Task: estimate the r2SCAN result for a (110)-oriented surface of SiGeO4 (I41md) (8.6 Å slab).
Answer: electron affinity 5.13 eV

Task: estimate the PET-OMat-S (machine-learned potential) result for Al2WHf3C2 (P3m1).
Answer: elastic constant C44 115.1 GPa and νH 0.219

Task: estimate the MEAM (force field) result for a (001)-oriented surface of B1 NbC (13.4 Å slab).
Answer: surface energy σ 2.46 J/m²
Measurements on NbC (Fm-3m) find a mean surface energy of 2.35 J/m².

Q: What does PBE give for the (110) surface of IrNi2Au (Pmmm) (6.5 Å film)?
A: The mean nearest-neighbour (NN) spacing is 2.559 Å, the film thickness (nucleus to nucleus) is 4.669 Å and the minimum distance between any two atoms is 2.472 Å.

Q: What does PET-OMat-S (machine-learned potential) give for the (100) surface of marcasite-type RuSb2 (Pnnm) (6.0 Å film)?
A: The surface energy σ is 1.53 J/m².

Q: What does PBE give for a (001) film of Sn4Au (≈10 Å thick, Sn → Ga substitution at the outermost Sn sites)?
A: The mean nearest-neighbour (NN) spacing is 2.711 Å, the height difference Δz between the highest and lowest atoms is 7.766 Å and the minimum distance d_min from a substitution site to any atom in the rest of the slab is 2.579 Å.

Task: estimate the PET-OMat-S (machine-learned potential) result for Ni2GeSi (Pmc21).
Answer: VRH shear modulus G 56.18 GPa and E_VRH 149.6 GPa

Q: What does PBE give for Ag5PS4ICl (Pm) (remark: doubtful: it includes the strain energy of another functional's geometry)?
A: The excess enthalpy over a mechanical mixture of Amm2 Ag5PS4I2 and Amm2 Ag5PS4Cl2 is -2.336 meV/atom.

Task: estimate the PBEsol result for AlIn3C2O2 (P3m1).
Answer: ΔHf -0.24 eV/atom

Q: What does PBE give for B4Sb3As (P-43m) (remark: doubtful)?
A: The εs is 11.8.

Task: estimate the PBE result for chalcopyrite CuInS2 (I-42d).
Answer: V/N 21.9 Å^3/atom
In the lab, CuInS2 (I-42d) shows a volume of 21.04 Å³/atom (diffraction).

Q: What does PBEsol give for a (11-20)-oriented surface of Ge6SiC (P3m1) (3.8 Å slab)?
A: The electron affinity is 4.20 eV.